First-principles data

* rhombohedral MnCl₃ [R3̄]: HSEsol magnetic moment 1.00 μB/atom
* hexagonal Au₅Zn [P6̄2m], -0.5% uniaxial strain parallel to [0001]: optB88-vdW density of states within about 0.2 eV of the Fermi level 0.278 states/eV per atom
* In7AlSb8 [Amm2], -3% uniaxial strain along [010], other dimensions held: HSE06 calculated band gap 0.57 eV
* CdFe3N4 [Pc]: vdW-DF-cx density of states within about 0.4 eV of the Fermi level 0.653 states/eV per atom
* cubic MgTe [F4̄3m], -1.5% uniaxial strain parallel to [111]: PET-MAD-S 1.6 (machine-learned potential) volume 33.5 Å³/atom [expt.: unstrained MgTe (P63mc): volume 33.00 Å³/atom (diffraction)]
* Mo3Co3Al2 [R32]: EAM (force field) (remark: without LO-TO splitting) highest zone-center phonon 311 cm-1
* rhombohedral SmMgPO [R3̄m]: HSE06 largest spin moment on one atom 4.914 μB
* Pb4HgS5 [R-3m]: r2SCAN volume 25.4 Å³/atom
* wolframite-type ScTaO4 [P2/c], -1.2% uniaxial strain along [010]: HSE06 lattice constant a 4.833 Å, lattice constant b 5.631 Å, lattice constant c 5.123 Å, density 6.909 g/cm³, mean distance to the nearest neighbour 1.953 Å, shortest distance from Ta to its first shell of neighbours 1.890 Å
* C14H8ClNO2 [P212121], at 3 GPa: r2SCAN+D4 volume 9.0 Å³/atom [expt.: C14H8ClNO2 (P212121) at ambient pressure: volume 10.99 Å³/atom (294 K, diffraction)]
* orthorhombic NaAgSe [Cmme]: PBEsol calculated smallest direct gap 2.268 eV
* orthorhombic SiO₂ [P2₁2₁2₁]: BEEF-vdW hole mass (harmonic mean over directions) 1.937 m_e
* SrC2 [C2/m]: AM05 (remark: doubtful: it includes the strain energy of another functional's geometry) formation energy 0.11 eV/atom [expt.: SrC2 (tetragonal, I4/mmm): formation enthalpy -84.5 kJ/mol, or -0.292 eV/atom (298 K)]
* trigonal LaScO₃ [P3m1]: PBEsol formation energy -3.44 eV/atom
* tetragonal Sr₂RhFeGe₂ [P4̄m2]: PBEsol density of states within about 0.2 eV of the Fermi level 0.696 states/eV per atom
* rhombohedral MgV₂ZrO₆ [R3], magnetic moments reversed on every other (101̄0) plane: HSE12 magnetic moment 0.00 μB/atom